First-principles data

Formula & Symmetry & System & Theory & Remark & Result & observed \\
\hline
TaVSe$_{5}$ & I4mm & - & MACE-MPA-0 (machine-learned potential) & - & cell volume per atom 37.4 Å³/atom & - \\
GeGa$_{3}$SbS$_{7}$ & P3m1 & - & rVV10 & - & calculated electronic band gap 0.00 eV & - \\
tetragonal Ru$_{2}$Si$_{3}$ & - & -0.75% equibiaxial strain in (001) & HSE06@PBE & - & calculated direct gap E$_{g}$,dir 0.850 eV & unstrained Ru2Si3 (tetragonal, P-4c2): band gap = 0.44 eV (high-temperature phase, above 1200 K, high-temperature resistivity) \\
LiMnO$_{2}$ & P2/c & - & DFT-PBE & - & cell volume per atom 9.4 Å³/atom & LiMnO2 (Pmmn): volume = 9.17 Å³/atom (diffraction) \\
ordered AlSe$_{0.5}$S$_{0.5}$ & Pmn2$_{1}$ & - & DFT (LDA) & doubtful & electron band mass 0.88 m_0 & - \\
B2 TiAl & Pm-3m & - & MACE-MPA-0 (machine-learned potential) & - & energy per atom referenced to the P-6m2 structure -2.47 meV/atom & - \\
TaNb$_{2}$VO$_{10}$ & Amm2 & - & DFT-PBE & - & heat of formation -2.56 eV/atom & - \\
anatase TiO$_{2}$ & - & -2% equibiaxial strain in (001) & PBEsol+D3(BJ) & without LO-TO splitting & highest-frequency Γ mode without LO–TO splitting 676 cm^-1 & unstrained TiO2 (anatase, I41/amd): highest zone-centre phonon = 639 cm⁻¹ (powder, Raman) \\